Computed values

[DFT (r2SCAN)] K4NaAlO4 (I222): net magnetic moment = 0.00 μB per atom
[DFT (r2SCAN)] NaBi2Te4 (sodium bismuth telluride) (R-3m): formation energy = -0.38 eV per atom
[r²SCAN+rVV10] La2C2Te (P21/c): volume = 23.9 Å³ per atom
[r²SCAN+rVV10] CaPtF6 (calcium platinum fluoride) (P-31c): calculated band gap = 3.29 eV
[DFT (r2SCAN)] CsCl-type ThBi, (211) surface plane: work function = 3.53 eV
[DFT (PBE)] H3CO–Si(O)–NH–Si–Cl dimers at +1% strain: strain and crowding energy = 0.69 eV per dimer, ionisation energy = 4.10 eV
[VASP (PBE)] Ga2AsSb on GaInAs2 at +2.5% strain, cation first, with Ge–Ge pairs (remark: positive if it keeps its carrier in the second material): valence band offset = 0.0471 eV, conduction band offset = -0.0959 eV
[DFT (r2SCAN)] La-Pr-Mg compound LaPrMg4 (P4/nmm), H at an interstitial site (H_i) (remark: 4f moments left out): binding energy of one added H atom = 0.61 eV, volume that one added H atom takes up = -3.8 Å³, change of the cell's net moment with one H atom added = -0.45 μB
[an estimate of Eu²⁺'s light (r²SCAN+U ΔSCF and a learned potential's force constants)] ordered SrBr1.6Cl0.4 (P4/n): estimated Stokes shift of Eu²⁺ = 0.12 eV, estimated width of Eu²⁺'s emission band at 300 K = 132 meV
[DFT (r2SCAN)] Na3ScV2O8 (P-3m1): calculated least direct gap = 3.55 eV
[DFT (r2SCAN)] CsNb2S4 (cesium niobium sulfide) (Pmm2): volume = 24.9 Å³ per atom
[BEEF-vdW, on RPBE's structures] Re10Ga11Si9 (rhenium gallium silicide) (P2), (010) surface plane: adsorption energy of C by BEEF-vdW = 2.12 eV, adsorption energy of O by BEEF-vdW = -0.38 eV, adsorption energy of C less that of O by BEEF-vdW = 2.50 eV
[DFT (r2SCAN)] Bi5Cu3I12 (R3), no spin: formation energy = -0.33 eV per atom
[HSE06+D3] cubic CsHgCl3 (Pm-3m): calculated least direct gap = 2.04 eV, density = 4.99 g/cm³, energy above competing phases = 16 meV/atom
[r²SCAN+rVV10] Ba-La-Au compound BaLaAu (P63mc): density = 6.45 g/cm³, energy above competing phases = 185 meV/atom, cohesive energy = 3.82 eV/atom, states at Fermi level = 0.89 per eV per atom
[hybrid DFT (HSE06)] YWN3 (yttrium tungsten nitride) (Ima2): calculated least direct gap = 2.09 eV
[DFT (r2SCAN)] BaCu4As2 (barium copper arsenide) (R-3m): formation energy = -0.40 eV per atom
[DFT (r2SCAN)] Co-Cu-Al compound Co3CuAl4 (Im-3m) (remark: the magnetic order is undecided): largest atomic moment = 0.79 μB, magnetisation = 0.25 T, size of the spin polarisation at Fermi level = 16 %, lead of parallel spins over the best other order = 0.0 meV per magnetic atom
[DFT (r2SCAN)] KBiF4 (potassium bismuth fluoride) (P4/mmm): calculated least direct gap = 5.53 eV
[r²SCAN+rVV10] Li2TiCl6 (C2/m): net magnetic moment = 0.00 μB per atom
[DFT (r2SCAN)] BaRh2GeSi (I4mm): formation energy = -0.89 eV per atom
[HSE06 with PBE spin-orbit shift and PBE potential alignment] AlSb/AlGa3Sb4 (cation first, ε = −1.6% in AlGa3Sb4) (remark: positive if it keeps its carrier in the second material): valence band offset = 0.300 eV, conduction band offset = 0.232 eV
[our DFT code (PBEsol)] Si: the Si(001) surface with 1 C, 1 O and 1 H added, structure 824f96: energy from the start = -2.00 eV
[hybrid DFT (HSE06)] NbOBr2 (C2): calculated least direct gap = 1.99 eV